- Sn4SeTe3 in P4/mmm, -1.5% biaxial strain in the (001) plane: DFT (PBEsol) (remark: without LO-TO splitting) maximum zone-center phonon frequency (no LO-TO splitting) 114 cm⁻¹
- NaTl-type InLi: PET-OMAD-S (machine-learned potential) (remark: without LO-TO splitting) maximum zone-center phonon frequency (no LO-TO splitting) 279 cm⁻¹
- rubidium chloride in No. 221, +3.6% uniaxial strain along [110], other dimensions held: DFT (PBEsol) (remark: without LO-TO splitting) maximum zone-center phonon frequency (no LO-TO splitting) 101 cm⁻¹ [experiment: RbCl (Fm-3m): highest zone-centre phonon 118 cm⁻¹ (film, far-infrared transmission)]
- CoPbSO in No. 63: MACE-MPA-0 (machine-learned potential) (remark: without LO-TO splitting) maximum zone-center phonon frequency (no LO-TO splitting) 323 cm⁻¹
- Ruddlesden-Popper Sr2TiO4 in I4/mmm, +1.5% biaxial strain in the (100) plane: DFT (r2SCAN) (remark: doubtful; without LO-TO splitting) maximum zone-center phonon frequency (no LO-TO splitting) 551 cm⁻¹ [experiment: unstrained Sr2TiO4 (I4/mmm): highest zone-centre phonon 578 cm⁻¹ (powder, Raman)]
- Bi$_{4}$Te$_{2}$Se in No. 166, +0.8% uniaxial strain along [1-100]: PET-OMAD-S+D3(BJ) (machine-learned potential) (remark: without LO-TO splitting) maximum zone-center phonon frequency (no LO-TO splitting) 136 cm⁻¹
- MnFe in P4/mmm, +2.4% uniaxial strain along [001]: MEAM (force field) (remark: without LO-TO splitting) maximum zone-center phonon frequency (no LO-TO splitting) 209 cm⁻¹
- Hg$_{6}$Nb in No. 225: PET-OMat-S (machine-learned potential) (remark: without LO-TO splitting) maximum zone-center phonon frequency (no LO-TO splitting) 119 cm⁻¹
- LuAl3O6 in R3: MACE-MPA-0 (machine-learned potential) (remark: without LO-TO splitting) maximum zone-center phonon frequency (no LO-TO splitting) 713 cm⁻¹
- GaHgTe$_{2}$ in No. 166: PET-OMat-S (machine-learned potential) (remark: without LO-TO splitting) maximum zone-center phonon frequency (no LO-TO splitting) 130 cm⁻¹
- Pt$_{2}$MoW in No. 25: EAM (force field) (remark: without LO-TO splitting) maximum zone-center phonon frequency (no LO-TO splitting) 166 cm⁻¹
- ZnCdS$_{2}$ in No. 156: DFT (PBE) (remark: without LO-TO splitting) maximum zone-center phonon frequency (no LO-TO splitting) 309 cm⁻¹
- YLuTaNbO8 in P2: MACE-MPA-0 (machine-learned potential) (remark: without LO-TO splitting) maximum zone-center phonon frequency (no LO-TO splitting) 773 cm⁻¹
- AlB$_{6}$N$_{4}$As$_{3}$ in No. 8: GFN1-xTB (tight binding) (remark: without LO-TO splitting) maximum zone-center phonon frequency (no LO-TO splitting) 1008 cm⁻¹
- antimony arsenide in No. 160: SevenNet-l3i5 (machine-learned potential) (remark: without LO-TO splitting) maximum zone-center phonon frequency (no LO-TO splitting) 191 cm⁻¹
- half-Heusler titanium cobalt antimonide: DFT (r2SCAN) (remark: without LO-TO splitting) maximum zone-center phonon frequency (no LO-TO splitting) 261 cm⁻¹ [experiment: highest zone-centre phonon 264 cm⁻¹ (half-Heusler, 300 K, Raman spectroscopy)]
- CsAu3PCl in P3m1: PET-MAD-S 1.6+D3(BJ) (machine-learned potential) (remark: doubtful: it relaxed to a cell whose proportions differ from the given one's by over 8%; without LO-TO splitting) maximum zone-center phonon frequency (no LO-TO splitting) 378 cm⁻¹
- 1T-hafnium diselenide in No. 164, +0.75% biaxial strain in the (0001) plane: PBE+D3(BJ) (remark: without LO-TO splitting) maximum zone-center phonon frequency (no LO-TO splitting) 217 cm⁻¹
- tungsten disulfide, nanosheet: DFT (PBE) (remark: without LO-TO splitting) maximum zone-center phonon frequency (no LO-TO splitting) 427 cm⁻¹
- O3-RhNaO$_{2}$ in No. 166, -3% biaxial strain in the (0001) plane: DFT (PBEsol) (remark: without LO-TO splitting) maximum zone-center phonon frequency (no LO-TO splitting) 537 cm⁻¹
- Pd$_{4}$CaBaP$_{4}$ in No. 139: PET-OMAD-S (machine-learned potential) (remark: without LO-TO splitting) maximum zone-center phonon frequency (no LO-TO splitting) 354 cm⁻¹
- anatase titanium dioxide: DFT (PBE) (remark: without LO-TO splitting) maximum zone-center phonon frequency (no LO-TO splitting) 599 cm⁻¹ [experiment: highest zone-centre phonon 639 cm⁻¹ (anatase, powder, Raman)]
- gallium nitride: DFT (LDA) (remark: without LO-TO splitting) maximum zone-center phonon frequency (no LO-TO splitting) 699 cm⁻¹ [experiment: highest zone-centre phonon 692 cm⁻¹ (300 K, inelastic x-ray scattering)]
- SnBi in No. 225: vdW-DF-C09 (remark: without LO-TO splitting) maximum zone-center phonon frequency (no LO-TO splitting) 77 cm⁻¹
- Bi$_{3}$Te$_{2}$Se in No. 156: GFN1-xTB (tight binding) (remark: without LO-TO splitting) maximum zone-center phonon frequency (no LO-TO splitting) 198 cm⁻¹
- rock salt potassium fluoride, +1.5% uniaxial strain along [111]: DFT (PBEsol) (remark: without LO-TO splitting) maximum zone-center phonon frequency (no LO-TO splitting) 182 cm⁻¹ [experiment: unstrained KF (Fm-3m): highest zone-centre phonon 185.8 cm⁻¹]
- hcp rhodium: DFT (PBEsol) (remark: without LO-TO splitting) maximum zone-center phonon frequency (no LO-TO splitting) 255 cm⁻¹
- cubic BaZrO3 in Pm-3m: DFT (PBEsol) (remark: without LO-TO splitting) maximum zone-center phonon frequency (no LO-TO splitting) 499 cm⁻¹ [experiment: highest zone-centre phonon 516 cm⁻¹ (cubic perovskite, single crystal, infrared reflectivity with Kramers-Kronig analysis)]
- YLiSeTe in No. 156: DFT (PBE) (remark: without LO-TO splitting) maximum zone-center phonon frequency (no LO-TO splitting) 295 cm⁻¹
- LiAg3 in Pm-3m: PBEsol+D3(BJ) (remark: without LO-TO splitting) maximum zone-center phonon frequency (no LO-TO splitting) 342 cm⁻¹
- antimony trisulfide in No. 166: r2SCAN+rVV10 (remark: without LO-TO splitting) maximum zone-center phonon frequency (no LO-TO splitting) 293 cm⁻¹
- 1T-rhodium ditelluride in No. 164, +2.4% biaxial strain in the (0001) plane, other dimensions held: PET-MAD-S 1.6 (machine-learned potential) (remark: without LO-TO splitting) maximum zone-center phonon frequency (no LO-TO splitting) 172 cm⁻¹